DFT results

We ran MACE-MPA-0 (machine-learned potential) on Fe9Al2In (P-3m1) and found that its elastic stiffness coefficient c$_{44}$ is 37.73 GPa, its Poisson's ratio ν$_H$ in the Hill approximation is 0.368, its longitudinal acoustic velocity (polycrystalline average) is 5.144 km/s, its aggregate shear-wave velocity V$_S$ is 2.350 km/s and its θ$_D$ from the mean sound velocity is 338.6 K.

When rhombohedral Ti$_2$Al$_5$ (R$\bar{3}$m, no. 166) is calculated with EAM (force field), the elastic stiffness coefficient c$_{44}$ is 18.72 GPa, the Poisson's ratio ν$_H$ in the Hill approximation is 0.359, the longitudinal acoustic velocity (polycrystalline average) is 5.585 km/s, the aggregate shear-wave velocity V$_S$ is 2.621 km/s and the θ$_D$ from the mean sound velocity is 340.7 K.

When rhombohedral HgZn$_4$Se$_4$Te (R3m, no. 160) is calculated with MACE-MPA-0+D3(BJ) (machine-learned potential), the elastic stiffness coefficient c$_{44}$ is 10.74 GPa, the Poisson's ratio ν$_H$ in the Hill approximation is 0.366, the longitudinal acoustic velocity (polycrystalline average) is 3.540 km/s, the aggregate shear-wave velocity V$_S$ is 1.625 km/s and the θ$_D$ from the mean sound velocity is 186.6 K.

We ran PET-OMat-S (machine-learned potential) on rhombohedral WB$_2$ (R$\bar{3}$m, no. 166) and found that its elastic stiffness coefficient c$_{44}$ is 242.9 GPa, its Poisson's ratio ν$_H$ in the Hill approximation is 0.210, its longitudinal acoustic velocity (polycrystalline average) is 7.151 km/s, its aggregate shear-wave velocity V$_S$ is 4.331 km/s and its θ$_D$ from the mean sound velocity is 671.3 K.

When tetragonal Ag$_2$AuAl (P4/mmm, no. 123) is calculated with EAM (force field) (remark: doubtful: it relaxed to a cell whose proportions differ from the given one's by over 8%), the elastic stiffness coefficient c$_{44}$ is 40.14 GPa, the Poisson's ratio ν$_H$ in the Hill approximation is 0.379, the longitudinal acoustic velocity (polycrystalline average) is 3.820 km/s, the aggregate shear-wave velocity V$_S$ is 1.684 km/s and the θ$_D$ from the mean sound velocity is 221.0 K.

We ran PET-MAD-S 1.6 (machine-learned potential) on HgZn3STe3 (R3m) and found that its elastic stiffness coefficient c$_{44}$ is 19.31 GPa, its Poisson's ratio ν$_H$ in the Hill approximation is 0.314, its longitudinal acoustic velocity (polycrystalline average) is 3.520 km/s, its aggregate shear-wave velocity V$_S$ is 1.832 km/s and its θ$_D$ from the mean sound velocity is 201.5 K.

When rhombohedral Zr$_4$C$_3$O (R$\bar{3}$m, no. 166) is calculated with SevenNet-0 (machine-learned potential), the elastic stiffness coefficient c$_{44}$ is 101.0 GPa, the Poisson's ratio ν$_H$ in the Hill approximation is 0.302, the longitudinal acoustic velocity (polycrystalline average) is 7.385 km/s, the aggregate shear-wave velocity V$_S$ is 3.935 km/s and the θ$_D$ from the mean sound velocity is 557.7 K.

We ran MACE-MPA-0 (machine-learned potential) on rhombohedral MgScAlHfO$_6$ (R3, no. 146) (with the lattice vectors of MgAlGaHfO$_6$) and found that its elastic stiffness coefficient c$_{44}$ is 91.38 GPa, its Poisson's ratio ν$_H$ in the Hill approximation is 0.299, its longitudinal acoustic velocity (polycrystalline average) is 7.503 km/s, its aggregate shear-wave velocity V$_S$ is 4.019 km/s and its θ$_D$ from the mean sound velocity is 611.3 K.

When LiHfIrSi (F-43m) is calculated with GGA-PBEsol, the elastic stiffness coefficient c$_{44}$ is 113.5 GPa, the Poisson's ratio ν$_H$ in the Hill approximation is 0.295, the longitudinal acoustic velocity (polycrystalline average) is 4.989 km/s, the aggregate shear-wave velocity V$_S$ is 2.689 km/s and the θ$_D$ from the mean sound velocity is 368.1 K.

We ran MACE-MPA-0 (machine-learned potential) on tetragonal UPS (I4/mmm, no. 139) and found that its elastic stiffness coefficient c$_{44}$ is 70.35 GPa, its Poisson's ratio ν$_H$ in the Hill approximation is 0.253, its longitudinal acoustic velocity (polycrystalline average) is 4.852 km/s, its aggregate shear-wave velocity V$_S$ is 2.790 km/s and its θ$_D$ from the mean sound velocity is 349.2 K. Experimentally, UPS (P4/nmm) has a Debye temperature of 267 K (single crystal, calorimetric, low-temperature heat capacity).

We ran PET-MAD-S 1.6 (machine-learned potential) on trigonal TaW$_4$MoN$_6$ (P3m1, no. 156) and found that its elastic stiffness coefficient c$_{44}$ is 44.39 GPa, its Poisson's ratio ν$_H$ in the Hill approximation is 0.371, its longitudinal acoustic velocity (polycrystalline average) is 5.539 km/s, its aggregate shear-wave velocity V$_S$ is 2.509 km/s and its θ$_D$ from the mean sound velocity is 367.4 K.

When trigonal RbNaPb$_2$Bi$_2$ (P3m1, no. 156) is calculated with PET-OMat-S (machine-learned potential), the elastic stiffness coefficient c$_{44}$ is 8.54 GPa, the Poisson's ratio ν$_H$ in the Hill approximation is 0.300, the longitudinal acoustic velocity (polycrystalline average) is 1.967 km/s, the aggregate shear-wave velocity V$_S$ is 1.052 km/s and the θ$_D$ from the mean sound velocity is 102.2 K.

When hexagonal ErSH (P$\bar{6}$m2, no. 187) is calculated with SevenNet-l3i5 (machine-learned potential), the elastic stiffness coefficient c$_{44}$ is 50.22 GPa, the Poisson's ratio ν$_H$ in the Hill approximation is 0.244, the longitudinal acoustic velocity (polycrystalline average) is 4.699 km/s, the aggregate shear-wave velocity V$_S$ is 2.736 km/s and the θ$_D$ from the mean sound velocity is 368.4 K.

When tetragonal Sc$_2$FeCo (P4/mmm, no. 123) is calculated with MACE-MPA-0 (machine-learned potential), the elastic stiffness coefficient c$_{44}$ is 38.41 GPa, the Poisson's ratio ν$_H$ in the Hill approximation is 0.324, the longitudinal acoustic velocity (polycrystalline average) is 5.740 km/s, the aggregate shear-wave velocity V$_S$ is 2.928 km/s and the θ$_D$ from the mean sound velocity is 392.9 K.

We ran PET-OMAD-S (machine-learned potential) on trigonal Ir$_2$Cu$_3$Al$_3$ (P3m1, no. 156) and found that its elastic stiffness coefficient c$_{44}$ is 18.72 GPa, its Poisson's ratio ν$_H$ in the Hill approximation is 0.411, its longitudinal acoustic velocity (polycrystalline average) is 4.398 km/s, its aggregate shear-wave velocity V$_S$ is 1.705 km/s and its θ$_D$ from the mean sound velocity is 238.1 K.

We ran SevenNet-l3i5 (machine-learned potential) on rhombohedral Y$_5$O (R$\bar{3}$m, no. 166) and found that its elastic stiffness coefficient c$_{44}$ is 11.56 GPa, its Poisson's ratio ν$_H$ in the Hill approximation is 0.357, its longitudinal acoustic velocity (polycrystalline average) is 3.726 km/s, its aggregate shear-wave velocity V$_S$ is 1.755 km/s and its θ$_D$ from the mean sound velocity is 195.7 K.

We ran GGA-PBEsol on hexagonal KIBr$_2$ (P6$_3$/mmc, no. 194) and found that its elastic stiffness coefficient c$_{44}$ is -0.02 GPa.

We ran PET-MAD-S 1.6 (machine-learned potential) on rhombohedral Zr$_3$NbC$_2$N$_2$ (R$\bar{3}$m, no. 166) and found that its elastic stiffness coefficient c$_{44}$ is 177.3 GPa, its Poisson's ratio ν$_H$ in the Hill approximation is 0.223, its longitudinal acoustic velocity (polycrystalline average) is 7.847 km/s, its aggregate shear-wave velocity V$_S$ is 4.686 km/s and its θ$_D$ from the mean sound velocity is 671.2 K.

When tetragonal Ru$_8$Ni (I4/mmm, no. 139) is calculated with PET-OMat-S (machine-learned potential), the elastic stiffness coefficient c$_{44}$ is 216.3 GPa, the Poisson's ratio ν$_H$ in the Hill approximation is 0.256, the longitudinal acoustic velocity (polycrystalline average) is 6.444 km/s, the aggregate shear-wave velocity V$_S$ is 3.689 km/s and the θ$_D$ from the mean sound velocity is 512.2 K.

We ran HSE on tetragonal SrCrSi$_4$O$_{10}$ (P4/ncc, no. 130) and found that its elastic stiffness coefficient c$_{44}$ is 21.50 GPa, its largest single-site spin moment (m$_{max}$) is 3.242 μB, its Poisson's ratio ν$_H$ in the Hill approximation is 0.325, its longitudinal acoustic velocity (polycrystalline average) is 6.828 km/s, its aggregate shear-wave velocity V$_S$ is 3.479 km/s and its θ$_D$ from the mean sound velocity is 485.1 K.

We ran MACE-MPA-0 (machine-learned potential) on rhombohedral Mg$_3$CdZn$_3$O$_7$ (R3m, no. 160) and found that its elastic stiffness coefficient c$_{44}$ is 32.40 GPa, its Poisson's ratio ν$_H$ in the Hill approximation is 0.342, its longitudinal acoustic velocity (polycrystalline average) is 6.020 km/s, its aggregate shear-wave velocity V$_S$ is 2.947 km/s and its θ$_D$ from the mean sound velocity is 420.1 K.

We ran MACE-MPA-0 (machine-learned potential) on Hf3In (P63/mmc) and found that its elastic stiffness coefficient c$_{44}$ is 51.53 GPa, its Poisson's ratio ν$_H$ in the Hill approximation is 0.325, its longitudinal acoustic velocity (polycrystalline average) is 3.727 km/s, its aggregate shear-wave velocity V$_S$ is 1.898 km/s and its θ$_D$ from the mean sound velocity is 226.2 K.

We ran r²SCAN on cubic LiScRhPt (F$\bar{4}$3m, no. 216) (with the lattice vectors of MgScRhPt) and found that its elastic stiffness coefficient c$_{44}$ is 46.89 GPa, its Poisson's ratio ν$_H$ in the Hill approximation is 0.332, its longitudinal acoustic velocity (polycrystalline average) is 3.954 km/s, its aggregate shear-wave velocity V$_S$ is 1.984 km/s and its θ$_D$ from the mean sound velocity is 262.8 K.

When pyrite-type PtP$_2$ (Pa$\bar{3}$, no. 205) is calculated with GGA-PBEsol, the elastic stiffness coefficient c$_{44}$ is 99.32 GPa, the Poisson's ratio ν$_H$ in the Hill approximation is 0.238, the longitudinal acoustic velocity (polycrystalline average) is 6.268 km/s, the aggregate shear-wave velocity V$_S$ is 3.675 km/s and the θ$_D$ from the mean sound velocity is 487.8 K.

We ran SevenNet-l3i5+D3(BJ) (machine-learned potential) on tetragonal Zn$_3$Mg$_2$S$_4$Se (I$\bar{4}$m2, no. 119) and found that its elastic stiffness coefficient c$_{44}$ is 27.29 GPa, its Poisson's ratio ν$_H$ in the Hill approximation is 0.355, its longitudinal acoustic velocity (polycrystalline average) is 5.221 km/s, its aggregate shear-wave velocity V$_S$ is 2.477 km/s and its θ$_D$ from the mean sound velocity is 299.8 K.

We ran MACE-MPA-0 (machine-learned potential) on tetragonal Ce$_2$ZnNiN (P4/mmm, no. 123) and found that its elastic stiffness coefficient c$_{44}$ is 20.23 GPa, its Poisson's ratio ν$_H$ in the Hill approximation is 0.360, its longitudinal acoustic velocity (polycrystalline average) is 4.027 km/s, its aggregate shear-wave velocity V$_S$ is 1.883 km/s and its θ$_D$ from the mean sound velocity is 239.2 K.

We ran GGA-PBEsol on tetragonal Mn$_2$CoSi (I4/mmm, no. 139) (remark: doubtful) and found that its elastic stiffness coefficient c$_{44}$ is 161.0 GPa, its Poisson's ratio ν$_H$ in the Hill approximation is 0.283, its longitudinal acoustic velocity (polycrystalline average) is 7.112 km/s, its aggregate shear-wave velocity V$_S$ is 3.912 km/s and its θ$_D$ from the mean sound velocity is 587.9 K.

When tetragonal TaCu$_4$Al$_5$ (P4/mmm, no. 123) is calculated with PET-OMat-S (machine-learned potential) (remark: doubtful: it relaxed to a cell whose proportions differ from the given one's by over 8%), the elastic stiffness coefficient c$_{44}$ is 56.48 GPa, the Poisson's ratio ν$_H$ in the Hill approximation is 0.360, the longitudinal acoustic velocity (polycrystalline average) is 5.075 km/s, the aggregate shear-wave velocity V$_S$ is 2.370 km/s and the θ$_D$ from the mean sound velocity is 329.8 K.

We ran GGA-PBEsol on tetragonal Mn$_2$CrSi (I4/mmm, no. 139) (remark: doubtful) and found that its elastic stiffness coefficient c$_{44}$ is 109.1 GPa, its Poisson's ratio ν$_H$ in the Hill approximation is 0.343, its longitudinal acoustic velocity (polycrystalline average) is 6.665 km/s, its aggregate shear-wave velocity V$_S$ is 3.262 km/s and its θ$_D$ from the mean sound velocity is 490.7 K.

We ran PET-OMAD-S (machine-learned potential) on tetragonal Ti$_6$InGaN$_2$ (P4/mmm, no. 123) and found that its elastic stiffness coefficient c$_{44}$ is 48.98 GPa, its Poisson's ratio ν$_H$ in the Hill approximation is 0.352, its longitudinal acoustic velocity (polycrystalline average) is 6.026 km/s, its aggregate shear-wave velocity V$_S$ is 2.881 km/s and its θ$_D$ from the mean sound velocity is 401.8 K.

When trigonal BaMoSbO$_6$ (P312, no. 149) is calculated with PET-OMat-S (machine-learned potential), the elastic stiffness coefficient c$_{44}$ is 32.24 GPa, the Poisson's ratio ν$_H$ in the Hill approximation is 0.335, the longitudinal acoustic velocity (polycrystalline average) is 4.966 km/s, the aggregate shear-wave velocity V$_S$ is 2.472 km/s and the θ$_D$ from the mean sound velocity is 325.8 K.

We ran PET-OMat-S (machine-learned potential) on trigonal GaAl$_2$P$_3$ (P3m1, no. 156) and found that its elastic stiffness coefficient c$_{44}$ is 42.81 GPa, its Poisson's ratio ν$_H$ in the Hill approximation is 0.248, its theoretical Vickers hardness (H$_v$, empirical model) is 7.281 GPa, its longitudinal acoustic velocity (polycrystalline average) is 7.080 km/s, its aggregate shear-wave velocity V$_S$ is 4.098 km/s and its θ$_D$ from the mean sound velocity is 491.8 K.